DFT results

| compound | symmetry | system | measured | method | remark | result |
|---|---|---|---|---|---|---|
| HfAuZn2 | Fm-3m | - | - | HSE06 | - | enthalpy of formation -0.19 eV per atom |
| VMoN2 | P-3m1 | - | - | LAK | - | atomic volume 9.6 Å³ per atom |
| AgGaP2Se4S2 | C2 | - | - | rVV10 | - | calculated Eg 0.36 eV |
| Sr2BiTaO6 | C2/m | - | - | MACE-MPA-0 (machine-learned potential) | - | Debye temperature from elastic constants 341.8 K |
| VWIrNi | Pmmm | - | - | LDA | - | atomic volume 12.9 Å³ per atom |
| Sr6SnSiNF | F-43m | - | - | SG4 | - | atomic volume 26.9 Å³ per atom |
| ZnY2F8 | C2/m | - | - | HSE06 | without LO-TO splitting | maximum zone-center phonon frequency (no LO-TO splitting) 574 cm^-1 |
| ZnHfO3 | R3c | +0.75% uniaxial strain along [1-100] | - | r²SCAN | - | lowest zone-centre optic mode frequency (negative when imaginary) 79.03 cm^-1; ⟨ε∞⟩ 4.387; polarization-averaged long-wavelength refractive index 2.095 |
| Nb2PdC | R-3m | - | - | PBEsol | - | atomic volume 14.1 Å³ per atom |
| KLiPtF6 | P312 | - | - | HSE06 | - | calculated Eg 4.99 eV |
| Hf2CuPdAl2 | C2/m | - | - | r²SCAN | - | average DOS within approximately ±0.2 eV of the Fermi level 0.909 states/eV per atom |
| Ba4SiGeTe4Se4 | Pm | - | - | r²SCAN+rVV10 | - | calculated Eg (direct) 1.169 eV |
| Cs2KRhF6 | Fm-3m | - | - | PBEsol | - | lowest zone-centre optic mode frequency (negative when imaginary) 58.87 cm^-1; ⟨ε∞⟩ 2.560; polarization-averaged long-wavelength refractive index 1.600; birefringence (ne − no) 0.000 |
| KZnCl3 | Cmc21 | - | - | rVV10 | without LO-TO splitting | maximum zone-center phonon frequency (no LO-TO splitting) 317 cm^-1 |
| LaNi2P2 | I4/mmm | - | band gap = 0 eV (a metal, no gap) | HSEsol+SOC | - | calculated Eg 0.00 eV |
| HfSn2GeO8 | Cmm2 | - | - | GAM | - | electron effective mass m* 0.29 m0 |
| WSnSe3Te | P3m1 | - | - | HSE06 | - | calculated Eg 0.00 eV |
| VNi | P4/mmm | - | - | PBEsol | - | atomic volume 11.5 Å³ per atom |
| trititanium aluminide | P63/mmc | - | formation enthalpy = -23.5 kcal/mol, or -0.255 eV/atom (298 K) | MS-PBEl | - | enthalpy of formation -0.28 eV per atom |
| Cs2SnS2O8 | R-3m | - | - | TASK | - | direction-averaged hole mass mh (harmonic mean) 2.032 m0 |
| alpha-ThSi2-type lanthanum disilicide | - | - | - | HISS | - | atomic volume 21.6 Å³ per atom |
| SnGe | P-3m1 | under 4 GPa | - | optB88-vdW | without LO-TO splitting | maximum zone-center phonon frequency (no LO-TO splitting) 235 cm^-1 |
| zinc-blende ZnS | F-43m | -2% uniaxial strain along [001] | - | r²SCAN | - | strain energy Es 1.516 meV/atom; longitudinal stress in uniaxial tension (+) or compression (−) -1.168 GPa |
| SrMn2P2 | Fmmm | - | - | PBEsol+DMFT | - | largest persistent d-electron local moment in the paramagnet 1.325 μB; max. d-shell μ_inst 2.295 μB; mass enhancement m*/m 2.840 |